First-principles data

trigonal InTe2 [P-3m1, no. 164], (20-21) slab
functional: rev-vdW-DF2
remark: perhaps lowered by a distortion
surface energy γ: 0.36 J m-2

monoclinic Li3Hf9Ni3Pd5PtAl3Sn6 [Cm, no. 8]
functional: HSE06
calculated VBM–CBM gap: 0.75 eV

tetragonal VSbO4 (vanadium antimonate) [I41/amd, no. 141]
functional: r2SCAN
r2SCAN high-frequency relative permittivity: 6.82

monoclinic Y2Cr2C3 [C2/m, no. 12]
functional: r2SCAN
mass density: 5.44 g/cm³
E_compound − E_competing phases: 27 meV per atom
cohesive energy: 5.76 eV per atom
electronic density of states at the Fermi level N(EF): 0.33 per eV per atom

rhombohedral ScIrO3 [R-3, no. 148], yttrium on the scandium site (Y_Sc)
functional: the study of a defect (r²SCAN, against HSE06's band edges, with one trapped carrier's self-interaction removed)
mid-gap defect formation energy in the most favourable chemical-potential limit: 0.38 eV

monoclinic KTi6Nb3Pb3Sn2 [C2/m, no. 12]
functional: r²SCAN+rVV10
cell volume per atom: 21.6 A^3/atom

hexagonal LuInSe2 [P63/mmc, no. 194]
functional: r²SCAN+rVV10
mass density: 6.93 g/cm³
cohesive energy: 4.60 eV per atom

A-type Y2O3 [P-3m1], no spin
functional: r2SCAN
calculated smallest direct band-gap energy Eg,dir: 5.20 eV
expt.: Y2O3 (bixbyite, Ia-3): band gap = 5.5 eV

monoclinic SrBe4O5 [C2, no. 5]
functional: HSEsol
calculated VBM–CBM gap: 5.98 eV

rhombohedral W7Mo [R-3m, no. 166], (10-10) slab
functional: r2SCAN
surface energy γ: 3.65 J m-2

Ga3Al5O12 [Cm], (010) surface
functional: r2SCAN
surface energy γ: 2.08 J m-2

orthorhombic LiMg2AlO4 [Pmc21, no. 26]
functional: r2SCAN
calculated smallest direct band-gap energy Eg,dir: 6.22 eV